rev-vdW-DF2 gives delta-molybdenum mononitride in #186 a magnetic moment per atom of 0.0 Bohr magnetons per atom.

Experiment gives Co (P63/mmc) a saturation moment per atom of 1.7 μB (0 K). AM05 predicts that hcp Co in P63/mmc has a magnetic moment per atom of 1.6 Bohr magnetons per atom.

As measured, GaV4Se8 (rhombohedral distorted lacunar spinel, R3m) has a saturation moment per atom of 0.06538 μB (1.8 K, SQUID magnetometry). vdW-DF3-opt2 predicts that lacunar spinel GaV4Se8 in #216 has a magnetic moment per atom of 0.4 Bohr magnetons per atom.

In the lab, YMnO3 (hexagonal, P63cm) shows a saturation moment per atom of 0.04 μB (in a saturating field, average per Mn over oxygen-deficient strained film on Al2O3 with coexisting ferromagnetic and antiferromagnetic regions, SQUID magnetometry). vdW-DF2 predicts that YMnO3 in P63cm (remark: in its own antiferromagnetic order) has a magnetic moment per atom of 0.0 Bohr magnetons per atom.

r2SCAN+D4 gives C40 niobium disilicide in #180 a magnetic moment per atom of 0.0 Bohr magnetons per atom.

Experiment gives Nd3Ni13B2 (phase not stated) a saturation moment per atom of 0.381 μB (4.2 K, at 9 T). optB86b-vdW gives Nd3Ni13B2 in #191 (remark: 4f moments left out) a magnetic moment per atom of 0.1 Bohr magnetons per atom.

In experiments on NaYbS2 (R-3m), the saturation moment per atom is 0.4 μB (in a saturating field, in the basal plane, high-field magnetization). LAK gives NaYbS2 in R-3m (remark: in its own antiferromagnetic order) a magnetic moment per atom of 0.0 Bohr magnetons per atom.

vdW-DF-cx gives C40 tantalum disilicide in #181 a magnetic moment per atom of 0.0 Bohr magnetons per atom.

r2SCANh predicts that Gd5Si3 in #193 has a magnetic moment per atom of 4.8 Bohr magnetons per atom.

B3LYP gives Cu3CdTi4O12 in #204 (remark: in its own antiferromagnetic order) a magnetic moment per atom of 0.0 Bohr magnetons per atom.

LDA gives MoPt2-type VPt2 a magnetic moment per atom of 0.0 Bohr magnetons per atom.

revPBE+D3 predicts that Nb3Au in Pm-3n has a magnetic moment per atom of 0.0 Bohr magnetons per atom.

Experimentally, Fe2CoGa (L2_1, Fm-3m) has a saturation moment per atom of 1.27 μB. r2SCAN+D4 predicts that inverse Heusler Fe2CoGa has a magnetic moment per atom of 1.6 Bohr magnetons per atom.

r2SCAN0 predicts that MgCu2-type ScNi2 has a magnetic moment per atom of 0.0 Bohr magnetons per atom.

optB88-vdW gives rutile nickel fluoride (remark: in its own antiferromagnetic order) a magnetic moment per atom of 0.0 Bohr magnetons per atom.

r2SCANh predicts that Sc5Ga3 in #193 has a magnetic moment per atom of 0.0 Bohr magnetons per atom.